crystal  space group  system  method  remark  result  experimental value
La₃Ag₃In  P1̄  substitutional gold on the silver site (next to 1 Ag, 1 In and 7 La), 1 in 12  r2SCAN  -  substitution energy E_sub -1.21 eV  -
CaZrV2O8  I-4m2  W substituting for V (site 1 of 2), 1 in 6  HSE06  doubtful: it includes the strain energy of another functional's geometry  substitution energy E_sub 3.10 eV  -
chromium aluminum carbide  R3̄m  (112̄0) slab, 4.2 Å film  HSE06  -  computed energy band gap 0.00 eV  bulk Cr2AlC (P63/mmc): band gap 0 eV (a metal, no gap)
KRbSn₂S₂O  C2/m  -  r2SCAN  doubtful: the cell and its end members may not have kept one structure  mixing enthalpy with respect to R3̄m KRbSn₂O₃ and R3̄m KRbSn₂S₃ -4.018 meV atom⁻¹  -
Y₃Rh₂Au₃  P6̄2m  (101̄0) slab, 18.5 Å film  HISS  -  DOS within ~0.2 eV of E_F 0.368 states/eV per atom  -
InGaAl₄Sb₆  Cm  -  HSE06  -  formation energy -0.26 eV per atom  -
Sr2ZrSnO6  P21/c  (010) surface, 8.7 Å film  HISS  -  computed smallest direct gap 4.952 eV  -
K₂TeBr₄I₂  I4/m  neutral missing potassium atom, 36-atom cell  HSE06  doubtful  M_tot per cell 1 μ_B  -
Mg₃Y₃Au₂Ga  P6̄2m  -  MS-PBEl  doubtful  DOS within ~0.2 eV of E_F 0.602 states/eV per atom  -
AgCuAl₃  I4mm  -  PBEsol  -  V/N 15.0 Å³ per atom  -
ZrTa2Al4  I4/mmm  neutral Al-on-Zr antisite, 28-atom cell, from the pure elements  r2SCAN+SOC  -  formation energy 3.23 eV  -
Sc2SiTe  R-3m  -  LDA  -  DOS within ~0.4 eV of E_F 0.269 states/eV per atom  -
SrBi2O6  P63/mcm  (10-11) surface, 8.8 Å film  HISS  -  IP 9.16 eV  -
RuPd5GeSi2  Amm2  -  SCAN  -  DOS within ~0.4 eV of E_F 0.450 states/eV per atom  -
Mg₈PdAu₂  Immm  (001) slab, 12.5 Å film  r2SCAN  -  DOS within ~0.2 eV of E_F 0.360 states/eV per atom  -
PdAsO₄  I4₁md  (110) slab, 6.9 Å film  HSE06  -  WF 7.81 eV  -